crystal  symmetry  system  functional  remark  result  experiment
elpasolite YNaCs2Cl6  -  -  r2SCAN  -  V/N 31 Å^3/atom  volume = 30.97 Å³/atom (diffraction)
TlK2PO4  Imm2  -  AFQMC  -  cohesive energy E_c 4.455 eV atom⁻¹  -
MgYScCo2  I-4m2  -  SevenNet-0 (machine-learned potential)  without LO-TO splitting  top zone-centre optical mode 302 1/cm  -
Al6NiCo3Ti2  I4mm  at a pressure of 6 GPa  HSE06  -  V/N 12 Å^3/atom  -
wurtzite CdS  P63mc  +1% biaxial strain in the (11-20) plane  HSE06  -  computed minimum direct band gap 2.067 eV  unstrained CdS (wurtzite, P63mc): band gap = 2.42 eV (at Γ)
Sn2CdZnP2As2  C2  -  PET-MAD-S 1.6 (machine-learned potential)  -  lowest zone-center optical phonon frequency (negative if imaginary) 64.28 1/cm  -
Ru2VNb3  Pm  -  MACE-MPA-0 (machine-learned potential)  -  highest Γ-point phonon frequency of the simulation cell 275.0 1/cm; alloy formation enthalpy from the I4/mmm parent compounds V2Ru and Nb2Ru 26.03 meV/atom  -
In2Sb2SeSTe4  P2/m  -  r2SCAN+D4  doubtful: it includes the strain energy of another functional's geometry  enthalpy of formation -0.3 eV atom⁻¹  -
Ga2CuTa  P4/mmm  -  r2SCAN  -  ρλ perpendicular to the c-axis 16.47 10⁻¹⁶ Ω m²; ρ × λ parallel to the c axis 15.09 10⁻¹⁶ Ω m²  -
In3Sc2GaN6  P3m1  -  PET-OMat-S (machine-learned potential)  -  lowest zone-center optical phonon frequency (negative if imaginary) 58.44 1/cm  -
Hg6S5Se  Pmm2  -  r2SCAN  -  V/N 27 Å^3/atom  -
Ru3Zr2Hf  P4/mmm  -3% uniaxial strain parallel to [001]  OFR2  -  density of states N(E) averaged over approximately E_F ± 0.2 eV 0.292 states/eV per atom; ΔE vs. the undeformed cell 16.66 meV/atom; uniaxial stress (+ tensile, − compressive) -10.40 GPa  -
Hg2Zn3S2Te3  R3m  +4.5% shear strain between [1-100] and [11-20]  PBEsol  -  ΔE vs. the undeformed cell 3.265 meV/atom; shear stress 0.925 GPa  -
PdPt2Al3  P4/mmm  -  HSE06  -  lowest zone-center optical phonon frequency (negative if imaginary) 59.75 1/cm  -
Rb2LiIrBr6  P-3m1  +2.4% biaxial strain in the (11-20) plane, other dimensions held  HSE06  -  computed minimum direct band gap 3.258 eV  -
CoIrSc2  Fm-3m  -  PBEsol+SOC  -  density of states N(E) averaged over approximately E_F ± 0.2 eV 0.352 states/eV per atom; maximum local spin moment 0.500 μ_B; maximum absolute local orbital moment 0.015 μ_B  -